Computed values

Q: What does GGA-PBEsol give for Ti13Pt19N6 in Pm-3m?
A: The volume per atom is 13.3 Å^3/atom.

Q: What does r2SCAN meta-GGA give for N-phase sodium niobate?
A: The volume per atom is 11.9 Å^3/atom.
As measured, it has a volume of 11.93 Å³/atom (84 K, diffraction).

Task: estimate the r2SCAN+rVV10 result for BeZrTe in Cmcm.
Answer: volume per atom 20.4 Å^3/atom

Q: What does r2SCAN+rVV10 give for Ca₃Pd₃(BO₃)₄ in I4̄3d?
A: The volume per atom is 12.7 Å^3/atom.

Q: What does r2SCAN meta-GGA give for Nd₂Ni₂In in Immm?
A: The volume per atom is 21.4 Å^3/atom.

Task: estimate the r2SCAN meta-GGA result for BiSbP₆ in P2₁3.
Answer: volume per atom 35.0 Å^3/atom

Q: What does r2SCAN+U+rVV10 give for Cr4O5F2 in C2/c?
A: The volume per atom is 10.4 Å^3/atom.

Q: What does r2SCAN+rVV10 give for Cs₂La₄Te₅ in P3̄m1?
A: The volume per atom is 42.1 Å^3/atom.

Task: estimate the r2SCAN meta-GGA result for bismuth stannate in P4₁2₁2.
Answer: volume per atom 13.8 Å^3/atom

Task: estimate the r2SCAN+D4 result for 4H(b)-tantalum diselenide.
Answer: volume per atom 22.4 Å^3/atom
Measurements on TaSe2 (P63/mmc) find a volume of 21.67 Å³/atom (diffraction).

Task: estimate the r2SCAN meta-GGA result for Ti₂Fe₄BeAl in P4/mmm.
Answer: volume per atom 12.4 Å^3/atom

Q: What does r2SCAN meta-GGA give for ScMoO3 in Pnma?
A: The volume per atom is 11.1 Å^3/atom.